Simulation summary

DFT (PBE) run on ScIn₂AlN₄ [Pmmm] (remark: doubtful) finished: mean electronic relative permittivity = 8.832
DFT (PBE) run on AlInO₃ [R3c] finished: mean electronic relative permittivity = 4.230, long-wavelength refractive index (mean over directions) = 2.057, birefringence (extraordinary less ordinary index) = -0.066
DFT (PBE) run on VCoSi [F-43m] (remark: doubtful) finished: mean electronic relative permittivity = 28.40, long-wavelength refractive index (mean over directions) = 5.330
DFT (PBEsol) run on NaBiTiSnO6 [R3] finished: mean electronic relative permittivity = 6.053, long-wavelength refractive index (mean over directions) = 2.460, birefringence (extraordinary less ordinary index) = -0.218
DFT (PBEsol) run on HfZrTiSiO₈ [P2] finished: mean electronic relative permittivity = 4.758, long-wavelength refractive index (mean over directions) = 2.181
DFT (PBE) run on GaF3 [R-3c] finished: mean electronic relative permittivity = 2.307, long-wavelength refractive index (mean over directions) = 1.519, birefringence (extraordinary less ordinary index) = 0.009 [experiment: refractive index = 1.457 (at 589 nm)]
DFT (PBEsol) run on Pb₂LaPO₆ [Fm3̄m] finished: mean electronic relative permittivity = 6.862, long-wavelength refractive index (mean over directions) = 2.620, birefringence (extraordinary less ordinary index) = 0.000
DFT (PBE) run on Sc₃Y₂AlN₆ [C2] finished: mean electronic relative permittivity = 9.989
DFT (PBEsol) run on Sr₄TeS₃ [Pm3̄m] finished: mean electronic relative permittivity = 5.226, long-wavelength refractive index (mean over directions) = 2.286, birefringence (extraordinary less ordinary index) = 0.000
DFT (PBEsol) run on Ba₂ZrPbO₆ [I4/m] finished: mean electronic relative permittivity = 5.290, long-wavelength refractive index (mean over directions) = 2.300, birefringence (extraordinary less ordinary index) = 0.026
DFT-LDA run on Na₄MgTe₂Cl₂ [I4/mmm] finished: mean electronic relative permittivity = 4.678
DFT (r2SCAN) run on NaYSeS [Cm] finished: mean electronic relative permittivity = 5.050, long-wavelength refractive index (mean over directions) = 2.247
DFT (PBEsol) run on Cd₂Zn₂S₃Se [Pm] (remark: doubtful) finished: mean electronic relative permittivity = 6.669, long-wavelength refractive index (mean over directions) = 2.583
DFT (PBEsol) run on Zn₄Se₃S [P4̄3m] finished: mean electronic relative permittivity = 7.077, long-wavelength refractive index (mean over directions) = 2.660, birefringence (extraordinary less ordinary index) = 0.000
DFT (PBEsol) run on TiSiN₂O [Cc] finished: mean electronic relative permittivity = 4.825, long-wavelength refractive index (mean over directions) = 2.196
DFT (PBEsol) run on Sr₄TeSe₃ [Pm3̄m] finished: mean electronic relative permittivity = 5.646, long-wavelength refractive index (mean over directions) = 2.376, birefringence (extraordinary less ordinary index) = 0.000
DFT (PBEsol) run on Ba₄Te₃S [Pm3̄m] finished: mean electronic relative permittivity = 5.996, long-wavelength refractive index (mean over directions) = 2.449, birefringence (extraordinary less ordinary index) = 0.000
DFT (PBEsol) run on Sn₃Ge₂SiN₈ [Pm] (remark: doubtful) finished: mean electronic relative permittivity = 5.749, long-wavelength refractive index (mean over directions) = 2.398
DFT (PBE) run on BaSrTi₂O₆ [Fm3̄m] finished: mean electronic relative permittivity = 6.503, long-wavelength refractive index (mean over directions) = 2.550, birefringence (extraordinary less ordinary index) = 0.000 [experiment: Ba0.5Sr0.5TiO3 (alloy, Pm-3m): electronic permittivity = 5.43 (298 K, square of refractive index, film deposited at 25% OMR, refractive index squared), refractive index = 2.37 (film, at 600 nm, 298 K)]
RPBE+D3 run on rock-salt LiBr [Fm3̄m] finished: mean electronic relative permittivity = 3.365, long-wavelength refractive index (mean over directions) = 1.835, birefringence (extraordinary less ordinary index) = 0.000 [experiment: electronic permittivity = 3.22, refractive index = 1.784 (at 589.3 nm)]
PBE+D3(BJ) run on HfCl4 [P2/c] finished: mean electronic relative permittivity = 3.241, long-wavelength refractive index (mean over directions) = 1.800
DFT (PBEsol) run on CeHfO₄ [P4/mmm] finished: mean electronic relative permittivity = 6.669, long-wavelength refractive index (mean over directions) = 2.583
DFT (PBEsol) run on Ca₃MgF₈ [Pm3̄m] finished: mean electronic relative permittivity = 2.299, long-wavelength refractive index (mean over directions) = 1.516, birefringence (extraordinary less ordinary index) = 0.000
DFT (PBEsol) run on NaLiTaNbO₆ [R3] finished: mean electronic relative permittivity = 5.285, long-wavelength refractive index (mean over directions) = 2.299, birefringence (extraordinary less ordinary index) = -0.017